{"compound": "In₃Ag₅Cu₂", "space_group": "#6", "method": "DFT (PBE)", "a-axis lattice constant [angstrom]": 6.648, "b lattice parameter [angstrom]": 3.135, "lattice parameter c [angstrom]": 9.393, "mass density [g/cc]": 8.741, "avg. NN distance r_NN [angstrom]": 2.760, "lattice angle β of the conventional cell [degrees]": 101.2}
{"compound": "CoPdLiF₆", "space_group": "#102", "method": "PBE+U", "a-axis lattice constant [angstrom]": 4.705, "lattice parameter c [angstrom]": 9.680}
{"compound": "Sn6S5Se", "space_group": "Amm2", "system": "-1% biaxial strain in the (001) plane", "method": "rev-vdW-DF2", "a-axis lattice constant [angstrom]": 12.28, "b lattice parameter [angstrom]": 4.073, "lattice parameter c [angstrom]": 11.63, "mass density [g/cc]": 5.434, "avg. NN distance r_NN [angstrom]": 2.638, "minimum first-shell coordination distance d_min of Sn [angstrom]": 2.613}
{"compound": "Ga₂SnTe₄", "space_group": "#119", "system": "at 4 GPa", "method": "DFT (PBE)", "a-axis lattice constant [angstrom]": 5.841, "lattice parameter c [angstrom]": 11.32, "mass density [g/cc]": 6.608, "avg. NN distance r_NN [angstrom]": 2.801, "avg. NN distance at the Ga site (6 neighbors) [angstrom]": 2.875}
{"compound": "Sn₂CuAu", "space_group": "#44", "system": "-1% strain applied along the [010] axis", "method": "DFT (PBEsol)", "a-axis lattice constant [angstrom]": 4.286, "b lattice parameter [angstrom]": 10.39, "lattice parameter c [angstrom]": 7.318, "mass density [g/cc]": 10.15, "avg. NN distance r_NN [angstrom]": 2.626, "minimum first-shell coordination distance d_min of Cu [angstrom]": 2.444}
{"compound": "W₃TaTi₂", "space_group": "#156", "system": "(0001) in-plane biaxial strain of +1.6%", "method": "r2SCAN meta-GGA", "a-axis lattice constant [angstrom]": 4.581, "lattice parameter c [angstrom]": 5.501, "mass density [g/cc]": 13.76, "avg. NN distance r_NN [angstrom]": 2.737, "minimum first-shell coordination distance d_min of Ta [angstrom]": 2.747, "d_max from Ta to its first coordination shell [angstrom]": 3.286}
{"compound": "L12 Pd₃Fe", "lab value": "a = 3.849 Å", "method": "DFT (PBE)", "a-axis lattice constant [angstrom]": 3.888, "mass density [g/cc]": 10.60, "avg. NN distance r_NN [angstrom]": 2.749}
{"compound": "ZrOSe", "space_group": "#129", "method": "DFT (PBEsol)", "a-axis lattice constant [angstrom]": 3.649, "lattice parameter c [angstrom]": 6.590, "mass density [g/cc]": 7.046, "avg. NN distance r_NN [angstrom]": 2.417}
{"compound": "WO3", "space_group": "P-421m", "system": "-2% biaxial strain in the (001) plane", "lab value": "unstrained WO3 (P21/c): density 7.16 g/cm³", "method": "DFT (PBE)", "a-axis lattice constant [angstrom]": 7.493, "lattice parameter c [angstrom]": 4.045, "mass density [g/cc]": 6.780, "avg. NN distance r_NN [angstrom]": 1.827, "minimum first-shell coordination distance d_min of W [angstrom]": 1.759, "d_max from W to its first coordination shell [angstrom]": 2.285}
{"compound": "SnSi₆C₇", "space_group": "#119", "system": "(001) in-plane biaxial strain of -2%", "method": "DFT (PBE)", "a-axis lattice constant [angstrom]": 3.098, "lattice parameter c [angstrom]": 31.90, "mass density [g/cc]": 4.027, "avg. NN distance r_NN [angstrom]": 1.906, "minimum first-shell coordination distance d_min of C [angstrom]": 1.873, "d_max from C to its first coordination shell [angstrom]": 2.119}
{"compound": "W2MoO9", "space_group": "Cmmm", "system": "-1.5% biaxial strain in the (100) plane", "method": "DFT (PBEsol)", "a-axis lattice constant [angstrom]": 7.417, "b lattice parameter [angstrom]": 12.58, "lattice parameter c [angstrom]": 3.735, "mass density [g/cc]": 5.793, "avg. NN distance r_NN [angstrom]": 1.879, "minimum first-shell coordination distance d_min of O [angstrom]": 1.867}
{"compound": "Co₂Ca₄O₇", "space_group": "#64", "method": "PBE+U", "a-axis lattice constant [angstrom]": 12.20, "b lattice parameter [angstrom]": 5.415, "lattice parameter c [angstrom]": 10.15}
{"compound": "orthorhombic gadolinium scandium oxide", "lab value": "a = 5.745, b = 7.929, c = 5.481 Å (diffraction, on the paper's own axes), density 6.638 g/cm³ (perovskite, from unit-cell volume)", "method": "DFT (PBEsol)", "a-axis lattice constant [angstrom]": 5.726, "b lattice parameter [angstrom]": 7.909, "lattice parameter c [angstrom]": 5.453, "mass density [g/cc]": 6.730, "avg. NN distance r_NN [angstrom]": 2.119, "minimum first-shell coordination distance d_min of Gd [angstrom]": 2.249}
{"compound": "LaTaO4", "space_group": "Cmc21", "system": "-1.5% biaxial strain in the (001) plane", "lab value": "LaTaO4 (Cmc21): a = 3.935, b = 14.757, c = 5.633 Å (diffraction, on the paper's own axes)", "method": "DFT (PBE)", "a-axis lattice constant [angstrom]": 3.912, "b lattice parameter [angstrom]": 14.77, "lattice parameter c [angstrom]": 5.749, "mass density [g/cc]": 7.675, "avg. NN distance r_NN [angstrom]": 2.030, "minimum first-shell coordination distance d_min of O [angstrom]": 1.910}
{"compound": "SnZrHfS₆", "space_group": "#156", "system": "(0001) in-plane biaxial strain of +0.75%", "method": "PBE+D3(BJ)", "a-axis lattice constant [angstrom]": 3.659, "lattice parameter c [angstrom]": 17.21, "mass density [g/cc]": 4.831, "avg. NN distance r_NN [angstrom]": 2.564, "minimum first-shell coordination distance d_min of Hf [angstrom]": 2.549, "d_max from Hf to its first coordination shell [angstrom]": 2.549}
{"compound": "In₄TeSe₂S", "space_group": "#156", "system": "-1.2% strain applied along the [1-100] axis", "method": "PBE+D3(BJ)", "a-axis lattice constant [angstrom]": 4.039, "lattice parameter c [angstrom]": 16.70, "mass density [g/cc]": 5.428, "avg. NN distance r_NN [angstrom]": 2.673, "minimum first-shell coordination distance d_min of S [angstrom]": 2.576, "d_max from S to its first coordination shell [angstrom]": 2.586}
{"compound": "CdAg₂", "space_group": "#71", "system": "(001) in-plane biaxial strain of +2.4%", "method": "DFT (PBE)", "a-axis lattice constant [angstrom]": 3.121, "b lattice parameter [angstrom]": 4.241, "lattice parameter c [angstrom]": 8.786, "mass density [g/cc]": 9.371, "avg. NN distance r_NN [angstrom]": 2.920, "minimum first-shell coordination distance d_min of Cd [angstrom]": 2.920}
{"compound": "ZnCoO₂", "space_group": "#115", "method": "DFT (PBEsol)", "a-axis lattice constant [angstrom]": 3.157, "lattice parameter c [angstrom]": 4.585, "mass density [g/cc]": 5.681, "avg. NN distance r_NN [angstrom]": 1.944}
{"compound": "SnMgNa₂", "space_group": "#194", "system": "(0001) in-plane biaxial strain of -3%", "lab value": "unstrained SnMgNa2 (P63/mmc): a = 5.049, c = 10.095 Å (293 K, diffraction)", "method": "DFT (PBEsol)", "a-axis lattice constant [angstrom]": 4.869, "lattice parameter c [angstrom]": 10.06, "mass density [g/cc]": 3.037, "avg. NN distance r_NN [angstrom]": 3.023, "minimum first-shell coordination distance d_min of Sn [angstrom]": 2.811, "d_max from Sn to its first coordination shell [angstrom]": 2.811}
{"compound": "orthorhombic SiSe2", "space_group": "Ibam", "system": "+0.75% biaxial strain in the (001) plane", "lab value": "SiSe2 (Ibam): a = 5.998 Å (structure determination, on the paper's own axes); unstrained SiSe2 (Ibam): density 3.65 g/cm³", "method": "r²SCAN+D3(BJ)", "a-axis lattice constant [angstrom]": 5.989, "b lattice parameter [angstrom]": 9.744, "lattice parameter c [angstrom]": 5.837, "mass density [g/cc]": 3.627, "avg. NN distance r_NN [angstrom]": 2.281, "minimum first-shell coordination distance d_min of Si [angstrom]": 2.281}
{"compound": "MoWTe₄", "space_group": "#187", "system": "(0001) in-plane biaxial strain of +3%", "method": "rev-vdW-DF2", "a-axis lattice constant [angstrom]": 3.641, "lattice parameter c [angstrom]": 13.88, "mass density [g/cc]": 8.234, "avg. NN distance r_NN [angstrom]": 2.755, "minimum first-shell coordination distance d_min of Mo [angstrom]": 2.753, "d_max from Mo to its first coordination shell [angstrom]": 2.753}
{"compound": "SnGeSi4", "space_group": "Cm", "method": "r2SCAN meta-GGA", "a-axis lattice constant [angstrom]": 11.13, "b lattice parameter [angstrom]": 3.983, "lattice parameter c [angstrom]": 13.26, "mass density [g/cc]": 3.433, "avg. NN distance r_NN [angstrom]": 2.396, "lattice angle β of the conventional cell [degrees]": 91.60}
{"compound": "diyttrium tricarbide", "space_group": "#220", "system": "-0.5% strain applied along the [111] axis", "lab value": "Y2C3 (Pu2C3 type, I-43d): density 5.09 g/cm³ (X-ray density; prepared at 70 kbar, 1300 C, X-ray diffraction); unstrained Y2C3 (body-centred cubic, I-43d): a = 8.227 Å", "method": "DFT (PBEsol)", "a-axis lattice constant [angstrom]": 8.145, "mass density [g/cc]": 5.257, "avg. NN distance r_NN [angstrom]": 1.796, "minimum first-shell coordination distance d_min of C [angstrom]": 1.339, "d_max from C to its first coordination shell [angstrom]": 1.339, "average transverse strain [%]": 0.225}
{"compound": "NiCoRuGe₆", "space_group": "#156", "method": "DFT (PBEsol)", "a-axis lattice constant [angstrom]": 4.020, "lattice parameter c [angstrom]": 9.940, "mass density [g/cc]": 7.812, "avg. NN distance r_NN [angstrom]": 2.433, "minimum first-shell coordination distance d_min of Ru [angstrom]": 2.481, "d_max from Ru to its first coordination shell [angstrom]": 2.590}